{"formula": "RbGdNb2O7", "sg": "P4/mmm", "xc": "PBE+U", "magnetization M [μ_B/atom]": 0.64}
{"formula": "MgCdNi4O8", "sg": "F-43m", "xc": "LDA", "magnetization M [μ_B/atom]": 0.24}
{"formula": "Ba4AlFeNb2O12", "sg": "Amm2", "xc": "r²SCAN", "magnetization M [μ_B/atom]": 0.25}
{"formula": "B27 FeB", "case": "(001) in-plane biaxial strain of -2.25%, no out-of-plane cell relaxation", "xc": "GGA-PBEsol", "magnetization M [μ_B/atom]": 0.56, "observed": "unstrained FeB (FeB type, Pnma): saturation moment per atom = 0.56 μB (bulk magnetic measurements)"}
{"formula": "NaCuVO4", "sg": "Cmcm", "xc": "GGA-PBEsol", "remark": "doubtful", "magnetization M [μ_B/atom]": 0.14}
{"formula": "La2RuAlO6", "sg": "I4/m", "case": "(001) in-plane biaxial strain of +1%, no out-of-plane cell relaxation", "xc": "GGA-PBE", "magnetization M [μ_B/atom]": 0.10}
{"formula": "FeIrNi2", "sg": "P-3m1", "case": "on the lattice of FeCoNi2", "xc": "GGA-PBE", "magnetization M [μ_B/atom]": 1.01}
{"formula": "HfCoNiSi2", "sg": "I-4m2", "xc": "GGA-PBEsol", "magnetization M [μ_B/atom]": 0.09}
{"formula": "K2CoSi2O6", "sg": "C2221", "xc": "PBE+U", "magnetization M [μ_B/atom]": 0.27}
{"formula": "ReSTe", "sg": "P-6m2", "xc": "r²SCAN", "magnetization M [μ_B/atom]": 0.13}
{"formula": "Mn3PtN", "sg": "R-3m", "case": "ε_biax = +1% in the (10-10) plane", "xc": "LDA", "magnetization M [μ_B/atom]": 0.00}
{"formula": "SnCoO2", "sg": "Pmmm", "xc": "MS2", "magnetization M [μ_B/atom]": 0.00}
{"formula": "Cu2Sc3GaO8", "sg": "R-3m", "xc": "r²SCAN", "magnetization M [μ_B/atom]": 0.14}
{"formula": "Sr2NiCoO6", "sg": "P4/mmm", "case": "ε_biax = -1.2% in the (100) plane", "xc": "GGA-PBEsol", "magnetization M [μ_B/atom]": 0.36}
{"formula": "V3Se4", "sg": "C2/m", "xc": "r²SCAN", "magnetization M [μ_B/atom]": 0.29}
{"formula": "HfTiV2S8", "sg": "Cmm2", "xc": "AM05", "magnetization M [μ_B/atom]": 0.06}
{"formula": "FeNi3B2", "sg": "Fmm2", "case": "ε_biax = +0.75% in the (100) plane", "xc": "GGA-PBE", "magnetization M [μ_B/atom]": 0.36}
{"formula": "L10 CoPt", "xc": "rSCAN", "magnetization M [μ_B/atom]": 1.22, "observed": "net moment = 1.2 μB/atom"}
{"formula": "Ca3RuFeO6", "sg": "R-3c", "xc": "r²SCAN", "magnetization M [μ_B/atom]": 0.55}
{"formula": "Sr2CaV2O6", "sg": "Imm2", "xc": "PBE+U", "magnetization M [μ_B/atom]": 0.36}
{"formula": "Ba3CoIrO6", "sg": "C2/c", "xc": "PBE+U", "magnetization M [μ_B/atom]": 0.18}
{"formula": "Ni2Cu2N", "sg": "P4/mmm", "case": "uniaxial ε_[110] = +1.6%, ε_⊥ = 0", "xc": "r²SCAN+rVV10", "magnetization M [μ_B/atom]": 0.14}
{"formula": "CdMn4S5", "sg": "R-3m", "case": "ε_biax = -0.75% in the (0001) plane", "xc": "PW91", "magnetization M [μ_B/atom]": 1.73}
{"formula": "Mn6RuPdN2", "sg": "P4/mmm", "case": "ε_biax = +1.5% in the (001) plane", "xc": "GGA-PBE", "remark": "doubtful", "magnetization M [μ_B/atom]": 1.26}